DFT results

| Formula | Space group | System | lab value | Theory | Remark | Computed band-gap energy [eV] |
|---|---|---|---|---|---|---|
| AgLi4Cl5 | No. 160 | uniaxially strained by +2% along [1-100] | - | DFT (PBEsol) | - | 2.6 |
| Heusler SnCo2Mn | - | -1.5% biaxial strain parallel to (001) | - | hybrid DFT (HSE06) | - | 0.0 |
| GaAl2Sb3 | C2221 | - | - | CAM-B3LYP | - | 3.8 |
| GaHf2C | No. 166 | - | - | r2SCAN+rVV10 | - | 0.0 |
| GaAg3Ca | No. 107 | - | - | hybrid DFT (HSE06) | - | 0.0 |
| Ru2Nb | No. 187 | - | - | hybrid DFT (HSE06) | - | 0.0 |
| MnCu2SiSe4 | No. 121 | +0.8% biaxial strain parallel to (001) | - | hybrid DFT (HSE06) | - | 1.8 |
| Sr2Cu2Al | Immm | on the lattice of Sr2Zn2Al | - | hybrid DFT (HSE06) | - | 0.0 |
| Ti2HfBa3P6 | No. 12 | - | - | hybrid DFT (HSE06) | - | 0.0 |
| TeO3 | R-3c | - | optical gap = 3.1 eV (at an unstated temperature, by diffuse reflectance) | DFT (PBEsol) | doubtful: two programs disagree under PBEsol | 1.2 |
| BaRhAl2 | R-3m | - | - | DFT (LDA) | - | 0.0 |
| Co2RuNb | No. 123 | +1.5% [001]/[110] shear strain | - | DFT (r2SCAN) | - | 0.0 |
| Mg2HgBeS4 | No. 160 | - | - | MN15-L | - | 2.0 |
| HfZr4WN6 | P3m1 | - | - | WC | - | 0.0 |
| In2Rb2As2O | No. 12 | - | - | RS-DDH | - | 1.7 |
| MoAs | No. 187 | - | - | PBEsol+DMFT | - | 0.0 |
| Ga2InBAs4 | No. 160 | -2.4% equibiaxial strain in (0001), other strain components zero | - | HISS | doubtful | 0.5 |
| In2CaO4 | No. 63 | +1.5% equibiaxial strain in (100), other strain components zero | unstrained In2CaO4 (Pnma): band gap = 3.2 eV (powder, approximate, RuO2-loaded photocatalyst) | hybrid DFT (HSE06) | - | 3.0 |
| La2YMgO | No. 123 | - | - | hybrid DFT (HSE06) | - | 0.0 |
| Li2CdSiSe4 | I-4 | -0.8% uniaxial strain along [100] | - | r2SCAN50 | - | 5.9 |
| ordered BaMgSe0.5S1.5 | No. 25 | - | - | MS1 | - | 2.7 |
| MgZn6Se5Te2 | R3m | - | - | rev-vdW-DF2 | - | 0.2 |
| rutile SnO2 | P42/mnm | +2.4% uniaxial strain along [100] | unstrained SnO2 (P42/mnm): band gap = 3.6 eV (bulk) | hybrid DFT (HSE06) | - | 2.8 |
| AlBN2 | No. 6 | +1.2% biaxial strain parallel to (100) | - | DFT (LDA) | - | 1.5 |